Crystal  Space group  System  Theory  Result  measured
In₅N₂PAs₂  Imm2  -  r2SCAN+D3(BJ)  density of states within about 0.4 eV of the Fermi energy 0.031 states/eV per atom  -
Mg₂SeI₂  P3̄m1  isolated sheet, 3 layers thick  r2SCAN  electron affinity 3.3 eV  -
digallium pentatelluride  I4/m  -  rev-vdW-DF2  calculated largest energy gap near the Fermi level 0.744 eV; calculated E_LUMO − E_HOMO 0.744 eV  Ga2Te5 (I4/m): smallest direct gap 1.36 eV (film, optical absorption corrected for scattering)
Fe₂Co₃  -  (0001) slab, ≈8-Å-thick layer, film plane {111} in the underlying cubic frame, outermost Co exchanged for Ni  HSE06  maximum local spin moment 3.309 μB  -
Zn₃Ga₅  R3̄m  V_Zn (q = 0), 32-atom cell, Ga-rich growth conditions  PET-MAD-S 1.6 (machine-learned potential)  defect formation enthalpy ΔHf 0.3 eV  -
ordered AgCuAl₀.₅In₀.₅GaSe₂Te₂  C2  -  PET-MAD-S 1.6 (machine-learned potential)  compression modulus 51 GPa  -
KScS₂(112̄0) surface  R3̄m  d_slab = 3.8 Å  r2SCAN  surface formation energy 0.4 J/m2  -
Rh₃Ga  Pm3̄m  -  r2SCAN  volume per atom 14 Å^3/atom  -
BeMg₂SeS₂  Cm  -  PBEsol  volume per atom 21 Å^3/atom  -
scheelite scandium orthovanadate  -  -  HSE06  length of lattice vector a 4.837 angstrom; c lattice constant 10.64 angstrom; calculated density 4.264 g/cm³; mean nearest-neighbour distance 1.792 angstrom; shortest interatomic distance d_min 1.713 angstrom  ScVO4 (I41/amd): density 3600 kg/m³
Y₃LuSi₄  Cm  -  HSE06  calculated band-gap energy 0.0 eV  -
LaY₅As₆  C2/m  -  SevenNet-0 (machine-learned potential)  lowest q = 0 optical phonon frequency ν_opt (minus sign if imaginary) 83.38 cm^-1  -